Calculated properties

Within LDA, BaGa2O4 (Cc) (on the lattice of PbGa2O4) is found to have a calculated smallest direct gap of 2.958 eV.
Within optB88-vdW, Cs2Pb2Cl3Br3 (P-4m2, No. 115) (-1% biaxial strain in the (001) plane) is found to have a calculated smallest direct gap of 1.607 eV. When unstrained CsPbBr1.5Cl1.5 (alloy, Pnma) is measured, the band gap is 2.72 eV.
actinium nitride (P6_3mc, No. 186) was studied in r²SCAN, where its calculated smallest direct gap equals 0.997 eV.
macedonite (lead titanium oxide) was studied in GW (G0W0 from PBE), where its calculated smallest direct gap equals 3.790 eV.
Within PBE, silver(I) chloride (F-43m, No. 216) is found to have a calculated smallest direct gap of 1.189 eV. Measurements on AgCl (phase not stated) find a smallest direct gap of 5.46 eV (4.2 K, exciton peak plus binding energy, optical absorption).
Within LDA, Si2GeN4 (P21/m) is found to have a calculated smallest direct gap of 3.958 eV.
AgBiO2 (C2/m, No. 12) (+2.4% uniaxial strain along [001], other dimensions held) was studied in HSE06@PBE, where its calculated smallest direct gap equals 3.138 eV.
lanthanum lutetium oxide (P3m1, No. 156) (+6.75% shear strain between [0001] and [1-100]) was studied in PBEsol, where its calculated smallest direct gap equals 4.181 eV. Experimentally, LaLuO3 (Pnma) has an optical gap of 5.6 eV (at an unstated temperature, on a single crystal).